We ran MACE-MPA-0 (machine-learned potential) on rock-salt germanium monosulfide [Fm3̄m] and found that its volume is 20.3 Å³ per atom. As measured, GeS (Pnma) has a volume of 20.48 Å³/atom (diffraction).
We ran PBEsol on Ga₅AlAs₆ [P3m1] ((0001) biaxial strain, ε = +1.2%) and found that its volume is 23.1 Å³ per atom.
When SnSSe [Imma] is calculated with PET-OMat-S (machine-learned potential), the volume is 26.0 Å³ per atom.
We ran PET-OMat-S (machine-learned potential) on Fe₅Ni₃ [C2] and found that its volume is 11.4 Å³ per atom.
We ran PET-OMAD-S (machine-learned potential) on InGa₃B₂N₆ [P3m1] and found that its volume is 10.2 Å³ per atom.
We ran PBEsol on Cd₄S₂SeTe [P3m1] and found that its volume is 27.6 Å³ per atom.
When Ta₃Ti₂V₂C₇ [R3̄m] ((112̄0) biaxial strain, ε = +0.75%) is calculated with PET-MAD-S 1.6 (machine-learned potential), the volume is 10.3 Å³ per atom.
We ran PET-OMat-S (machine-learned potential) on TiNbAl₆ [Cmmm] (-1% uniaxial strain parallel to [100]) and found that its volume is 15.8 Å³ per atom.
When GeHfO3 [Pm-3m] (at 3 GPa) is calculated with PBE, the volume is 13.3 Å³ per atom.
We ran PBE on Zr₉Cr₄Si [P6₃/mmc] and found that its volume is 19.3 Å³ per atom.
When GaInP2 [P3m1] is calculated with revPBE, the volume is 24.2 Å³ per atom.
When Nb₂SnGeO₈ [Cmm2] is calculated with PET-MAD-S 1.6 (machine-learned potential), the volume is 12.2 Å³ per atom.
When NaHNb₂O₆ [R3] is calculated with SevenNet-0 (machine-learned potential), the volume is 12.4 Å³ per atom.
When rhombohedral aluminium carbide (+1% uniaxial strain parallel to [0001]) is calculated with MACE-MPA-0 (machine-learned potential), the volume is 11.7 Å³ per atom. In experiments on unstrained Al4C3 (R-3m), the volume is 11.42 Å³/atom (diffraction).
When W4Re [R-3m] is calculated with PBE, the volume is 15.8 Å³ per atom.
We ran SevenNet-l3i5+D3(BJ) (machine-learned potential) on CdHgZn2S4 [P3m1] (+2% biaxial strain in the (10-10) plane) and found that its volume is 22.8 Å³ per atom.